DFT results

At the DFT-LDA level, Sc2HfN2 [Immm] shows a V/N of 13.3 Å3/atom.

At the DFT (PBEsol) level, LuNi4In [F-43m] shows a V/N of 13.6 Å3/atom.

According to PET-MAD-S 1.6 (machine-learned potential), HfZrAuAg [P4mm] has a V/N of 19.6 Å3/atom.

At the r2SCAN+rVV10+SOC level, FeGa2Si [P6_3/mmc] (-1.2% biaxial strain in the (0001) plane) shows a V/N of 13.1 Å3/atom.

At the MACE-MPA-0 (machine-learned potential) level, Ta5Co [P2/m] shows a V/N of 16.9 Å3/atom.

At the MS1 level, NbIr2Ga [I4/mmm] shows a V/N of 14.8 Å3/atom.

According to AM05, Ge3O4 [Pbam] has a V/N of 13.1 Å3/atom.

At the HSEsol+SOC level, HfTiTa2Ge2 [I4mm] shows a V/N of 17.2 Å3/atom.

According to PET-OMAD-S (machine-learned potential), fcc Ir has a V/N of 14.0 Å3/atom. Experimentally, it has a volume of 14.15 Å³/atom (diffraction).

According to SevenNet-0 (machine-learned potential), Ca3AlO [Pm-3m] has a V/N of 22.7 Å3/atom.

At the DFT-LDA level, TiV2CN2 [I4mm] shows a V/N of 8.7 Å3/atom.

At the DFT-LDA level, Ba2NCl [R-3m] shows a V/N of 26.0 Å3/atom.

According to PET-MAD-S 1.6+D3(BJ) (machine-learned potential), Zr2PbGeS6Se2 [Cm] (+1% biaxial strain in the (100) plane) has a V/N of 24.2 Å3/atom.

At the DFT (PBEsol) level, BaAlGaSe4 [Ama2] shows a V/N of 28.0 Å3/atom.

According to DFT-LDA, C3IN [P2_1/m] has a V/N of 19.4 Å3/atom.

At the r2SCAN+SOC level, In5N2P2As [R3m] shows a V/N of 21.9 Å3/atom.